According to DFT-LDA, Pd_Li in ilmenite-type lithium niobate in R-3, rhombohedral (on 1 of 8 sublattice sites) has a total spin magnetic moment of the cell of 1 μ_B and a maximum local spin moment of 0.671 μ_B.

According to GGA-PBEsol, the (110) surface of Nb2IrPd in P4/mmm (4.0 Å film) (remark: doubtful) has a density of states N(E) averaged over approximately EF ± 0.2 eV of 1.235 states/eV per atom.

At the r²SCAN level, LaAuSn in P63mc, hexagonal (remark: doubtful: it includes the strain energy of another functional's geometry) shows a formation enthalpy of -0.96 eV per atom.

At the MACE-MPA-0 (machine-learned potential) level, Ge_Si in MgCu2SiTe4 in I-42m, tetragonal (on 1 of 4 sublattice sites) shows a substitution energy of -0.02 eV.

At the SCAN level, V_Cu^0 (site 2 of 2) in AuCu6Ga in P-6m2, hexagonal (24-atom supercell) shows a density of states N(E) averaged over approximately EF ± 0.4 eV of 0.278 states/eV per atom.

At the GGA-PBEsol level, a (010) film of CaMg2Cu2 (about 9 Å thick (on the ordered crystal's own axes), with Hg for the outermost Mg) shows a ⟨dNN⟩ of 2.659 Å, a thickness between the outermost atoms of 6.483 Å and a distance from a substituted site to the nearest host atom in the film of 2.671 Å.

At the HSE level, V_Pd^0 in Ba3Pd2Ag7 in C2/m, monoclinic (supercell size: 36 atoms, reference: pure elements) (remark: doubtful: it includes the strain energy of another functional's geometry) shows a defect formation energy of 0.94 eV.

At the r²SCAN level, Ru_Fe in FeCoAs in P-62m, hexagonal (on 1 of 9 sublattice sites) shows a density of states N(E) averaged over approximately EF ± 0.4 eV of 0.636 states/eV per atom, a spin polarization P close to the Fermi level of -33.76 %, a total spin magnetic moment of the cell of 25.28 μ_B and a maximum local spin moment of 2.853 μ_B.

At the HISS level, Sc3Ru2Au in P4/mmm, tetragonal shows a density of states N(E) averaged over approximately EF ± 0.2 eV of 0.373 states/eV per atom.

Experiment gives Co2P2O7 (C2/m) a volume of 11.36 Å³/atom (298 K, diffraction). According to r²SCAN, β-cobalt pyrophosphate (remark: doubtful) has a volume per atom of 10.6 Å³/atom.

According to SevenNet-0 (machine-learned potential), a neutral O interstitial in SnSi7C2Ge6 in Imm2 (32-atom cell, from the pure elements) (remark: doubtful: it relaxed to a cell whose proportions differ from the given one's by over 8%) has a defect formation energy of -2.20 eV.

At the r2SCAN+SOC level, W_Nb in Zr3NbC2N2 in P-6m2, hexagonal (on 1 of 4 sublattice sites) shows a density of states N(E) averaged over approximately EF ± 0.4 eV of 0.299 states/eV per atom.

According to r2SCAN+D3(BJ), V_Ga^0 (site 3 of 8) in Ga8TeSe6S in P3m1, trigonal (supercell size: 48 atoms, reference: pure elements) has a defect formation energy of 1.52 eV.

According to HSE, a (110)-oriented surface of B1 americium phosphide (d_slab = 8.0 Å) has a net spin moment of 3.00 Bohr magnetons per atom.

At the r2SCAN+SOC level, a neutral In vacancy in ZrAuInSn in Pmmm (32-atom cell, from the pure elements) (remark: doubtful: it includes the strain energy of another functional's geometry) shows a defect formation energy of 0.30 eV.

At the r2SCAN+SOC level, Sn_Sb in ordered AlAs0.5Sb0.5 in R-3m, rhombohedral (on 1 of 13 sublattice sites) shows a density of states N(E) averaged over approximately EF ± 0.4 eV of 0.313 states/eV per atom.

According to PBEsol+DMFT, V_Bi^0 (site 1 of 2) in Bi2InFeO6 in R3, rhombohedral (30-atom supercell) has a largest persistent d-electron local moment in the paramagnet of 4.677 μ_B and a max. instantaneous d moment of 4.707 μ_B.

At the r²SCAN level, CrZrTaC3 in Imm2 shows a net spin moment of 0.42 Bohr magnetons per atom.

At the DFT-LDA level, As_In^0 (site 8 of 8) in In8PAs3Sb4 in Pm, monoclinic (32-atom supercell) shows a calculated gap between the highest occupied and lowest unoccupied levels of 0.000 eV.

According to HSE, a (100)-oriented surface of trizinc diantimonide in P-1, triclinic (d_slab = 8.4 Å) has a calculated Eg^dir of 1.033 eV.

According to r²SCAN, Be12Au in I4/mmm has a density of states N(E) averaged over approximately EF ± 0.4 eV of 0.224 states/eV per atom.

According to HSE, Sn_Bi in Pd2BiO4 in P-1, triclinic (on 1 of 4 sublattice sites) (remark: doubtful: a missing or small moment may come from starting with too little spin, or none) has a density of states N(E) averaged over approximately EF ± 0.4 eV of 0.157 states/eV per atom.

At the r²SCAN level, Zr_Pd (site 1 of 2) in D022 NbPd3 in I4/mmm, tetragonal (on 1 of 27 sublattice sites) shows a density of states N(E) averaged over approximately EF ± 0.4 eV of 0.524 states/eV per atom.

At the PBEsol+D3(BJ) level, a sheet of InSeF in C2/m (2 layers) shows an ionization energy of 6.11 eV.